First-principles data

With MACE-MPA-0 (machine-learned potential), we obtain for SbAsTa₂O₈ (P1, No. 1) a shear modulus (Hill average) of 44.52 GPa, a Young's modulus (Hill average) of 112.0 GPa, a highest zone-centre vibration of the computed cell of 772.7 cm⁻¹, an energy of mixing from AsTaO4 and SbTaO4 in the Pc structure of 0.515 meV/atom, a Poisson's ratio (Hill average) of 0.258 and a longitudinal speed of sound in a polycrystal of 4.447 km/s. With PBEsol, we obtain for Sb at the Mg position in MgGaAlO₄ (Imma, No. 74) (sublattice concentration 1/4) a computed widest gap near the Fermi level of 1.324 eV and a computed gap between filled and empty levels of 0.000 eV. Calculations on Ag₃Cu₃In₂ (Pmm2, No. 25) with PBEsol (remark: doubtful) yield a lattice constant a of 2.912 Å, a lattice constant b of 8.519 Å, a lattice constant c of 5.333 Å, a mean distance to the nearest neighbour of 2.658 Å and a mean distance from Cu to its 10 nearest neighbours of 2.735 Å. Calculations on the (010) surface of InGaSb2 (Cm) (11.4 Å film) with PBE+D4 (remark: doubtful: it includes the strain energy of another functional's geometry) yield a surface energy of 0.58 J/m². With AM05, we obtain for the (1 1 0) surface plane of rock-salt CaS (Fm-3m, No. 225) (10.0 Å thick) an ionization potential of 4.25 eV. Calculations on corundum V₂O₃ with PBE (remark: doubtful) yield a density of states within about 0.2 eV of the Fermi level of 0.262 states/eV per atom and a spin polarisation near the Fermi level of 36.81 %. With PBEsol, we obtain for Au at the Pt position in C15 SrPt₂ (sublattice concentration 1/16) (remark: doubtful: it includes the strain energy of another functional's geometry) a substitution energy of 0.43 eV. Calculations on an isolated sheet of ordered W₀.₇₅Mo₀.₂₅S₁.₅Se₀.₅ (Cm, No. 8) (1-layer slab) with PBE+D3(BJ) yield a mean electron mass of 0.52 electron masses. Calculations on the (10-10) surface plane of NaBaP (P-62m, No. 189) (13.6 Å thick) with PBEsol yield a mean distance to the nearest neighbour of 3.011 Å, a distance between the film's outermost nuclei of 12.42 Å and a shortest distance between two atoms of 2.846 Å. Calculations on the (1 1 0) surface plane of HfZr₂N₃ (I4/mmm, No. 139) (9.2 Å thick) with PET-OMAD-S (machine-learned potential) yield a surface energy of 1.42 J/m². Calculations on La2AlGaSe6 (R3) with r²SCAN (remark: doubtful: it includes the strain energy of another functional's geometry) yield an energy of mixing from LaGaSe3 and LaAlSe3 in the R3c structure of -0.083 meV/atom. With PBEsol, we obtain for ScHf2ZrN (Cmcm) a volume of 18.1 Å³ per atom. With PBE0@PBE, we obtain for Na2BrCl (P4/mmm) a computed band gap of 6.60 eV. With PET-MAD-S 1.6 (machine-learned potential), we obtain for ordered In₀.₅Al₀.₅N (P3m1, No. 156) an energy of formation of -0.77 eV per atom. Calculations on a thin (100)-oriented layer of MoSi₂ (ca. 8 Å thick, outermost molybdenum exchanged for tungsten) with PBE yield a work function of 4.94 eV. With PBEsol, we obtain for neutral Li in an interstitial position in c-Si (supercell of 54 atoms) a largest shift of a host atom of 0.083 Å. Calculations on Al at the Mg position in ordered Mg₀.₅Zn₀.₅Ag₃ (P4/mmm, No. 123) (sublattice concentration 1/4) with r²SCAN yield a lattice constant a of 4.086 Å, a lattice constant c of 8.074 Å, a mean distance from the doped site to its 12 nearest neighbours of 2.872 Å and a change in volume per atom of -0.658 %. With r²SCAN, we obtain for a neutral Ge interstitial in Sn5GeSi4 (Cm) (30-atom cell) a density of states within about 0.4 eV of the Fermi level of 0.319 states/eV per atom. Calculations on the (11-20) surface plane of ordered In₀.₆Ga₀.₄As₀.₆Sb₀.₄ (R3m, No. 160) (6.6 Å thick) with SCAN (remark: doubtful: it includes the strain energy of another functional's geometry) yield a surface energy of 0.53 J/m². With r²SCAN, we obtain for the (0 1 0) surface plane of GeSi₃C (Cm, No. 8) (5.3 Å thick) a work function of 4.86 eV. Calculations on the (10-11) surface plane of Rb₂CO₃ (P6₃/mcm, No. 193) (4.1 Å thick) with PBE0@PBE yield a computed smallest direct gap of 4.886 eV. With r²SCAN+D3(BJ), we obtain for a neutral S monovacancy in ordered In₀.₅Ga₀.₅S₀.₅Se₀.₅ (P-6m2, No. 187) (supercell of 32 atoms) a mean outward shift of the defect site's first shell of neighbours of -0.231 Å and a largest shift of a host atom of 0.232 Å. With PBE, we obtain for Cs₂NaGaCl₆ (R-3m, No. 166) a mean electron mass of 0.82 electron masses. Calculations on the (1 1 0) surface plane of L10 NiPt (P4/mmm, No. 123) (9.6 Å thick) with PBE yield a work function of 5.28 eV. In experiments on YTaO4 (P2/c), the optical gap is 5.1 eV (at an unstated temperature, from absorption and luminescence, on a powder). With LDA, we obtain for M'-type YTaO₄ a computed band gap of 3.98 eV. Calculations on Ge at the Si position (site 2 of 2) in ordered Co₂Hf₀.₅Zr₀.₅Si₂ (P4/mmm, No. 123) (12.5% Ge-doped) with PBEsol yield a density of states within about 0.4 eV of the Fermi level of 0.581 states/eV per atom. With PBEsol, we obtain for the (11-20) surface of NaSn2As2 (R-3m) (8.1 Å film) a work function of 4.48 eV. With optB88-vdW, we obtain for the (1 1 0) surface plane of IrTe₂ (C2/m, No. 12) (9.3 Å thick) a density of states within about 0.2 eV of the Fermi level of 0.569 states/eV per atom. Experiment gives Ag (Fm-3m) a mean surface energy of 1.12 J/m² (polycrystal). Calculations on the (1 1 0) surface plane of Ag (Fm-3m, No. 225) (13.2 Å thick) with SCC-DFTB (tight binding) yield a surface energy of 1.21 J/m². Calculations on an isolated sheet of MoReSe₄ (Pmma, No. 51) (2L) with PBE yield a work function of 4.16 eV. With PBEsol, we obtain for Ga at the Cd position in CdPtF₆ (R-3, No. 148) (sublattice concentration 1/4) (remark: doubtful) a net spin moment of the cell of 1 μB. With rev-vdW-DF2, we obtain for As substituting for Te (site 1 of 3) in WMoSTe3 (P3m1) (1 in 12) a substitution energy of 0.64 eV.